Computed values

Task: estimate the PBEsol with the coupling to phonons result for copper disulfide (space group Pnnm).
Answer: γ 4.16 mJ/(mol K²)

Q: What does r²SCAN give for NbP5O15 (space group C2)?
A: The volumetric mass density is 2.73 g/cm³, the energy relative to the most stable decomposition products is 37 meV/atom and the cohesive energy of the solid is 5.42 eV per atom.

Task: estimate the r²SCAN result for PbCaLi (space group P-6m2).
Answer: average volume per atom 25.8 Å^3/atom
Experiment gives PbCaLi (P-6m2) a volume of 25.73 Å³/atom (293 K, diffraction).

Q: What does r2SCAN+rVV10 give for lanthanum diantimonide (space group Cmce)?
A: The total magnetic moment per atom is 0.00 μB per atom.

Task: estimate the r²SCAN result for Sb2O2(CO3) (space group Fdd2).
Answer: ΔEf -1.31 eV per atom

Q: What does r2SCAN+rVV10, from the optical spectrum give for InSr2N (space group Cmcm)?
A: The plasma frequency of the conduction electrons is 2.53 eV.

Q: What does r²SCAN give for titanium dioxide (space group Pmmn)?
A: The ε∞ (r2SCAN) is 5.52.
In experiments on TiO2 (rutile, P42/mnm), the electronic permittivity is 7.37 (weighted mean over directions).

Task: estimate the r2SCAN, of the electrons alone, at long wavelengths result for ZnLiKSe2 (space group I-4m2).
Answer: birefringence 0.168

Q: What does HSE06 give for In4ZnSeS4 (space group R3m)?
A: The calculated band-gap energy is 0.69 eV.

Task: estimate the r2SCAN+rVV10 result for LiRbS (space group P4/nmm).
Answer: average volume per atom 23.0 Å^3/atom
Measurements on LiRbS (P4/nmm) find a volume of 23.67 Å³/atom (diffraction).

Task: estimate the r²SCAN result for zinc-blende germanium carbide.
Answer: calculated minimum vertical gap between the valence and conduction bands 3.76 eV

Task: estimate the r2SCAN+rVV10 result for Na2LiS3H3 (space group Cm).
Answer: ΔEf -0.82 eV per atom

Q: What does GGA-PBEsol give for ThSi2-type yttrium disilicide (space group I4_1/amd)?
A: The ω_log is 15.8 meV, the clean-limit London penetration depth is 47 nm, the intrinsic coherence length ξ0 is 116 nm, the superconducting gap variation over the Fermi surface is 25 % and the product λ⟨ω²⟩ of EPC constant and mean square phonon frequency is 436 meV².

Task: estimate the r2SCAN+rVV10, averaged at 300 K result for In2SCl3 (space group R-3m).
Answer: direction-averaged hole mass 2.03 mₑ

Task: estimate the r2SCAN+rVV10 result for LiAgBr2 (space group I-42d).
Answer: volumetric mass density 4.26 g/cm³ and cohesive energy of the solid 2.98 eV per atom

Q: What does a calculation of effective masses (r2SCAN on HSE06's structure, without spin-orbit coupling) give for InAlS2 (space group I-42d)?
A: The minimum eigenvalue of the hole effective-mass tensor is 0.47 mₑ, the mh* along the heaviest direction is 0.84 mₑ, the splitting between the top two valence bands at the VBM is 0.68 eV, the smallest vertical gap to the next band up among states near the conduction band edge is 0.74 eV and the r2SCAN minimum direct VB1–VB2 splitting near the VBM is 0.25 eV.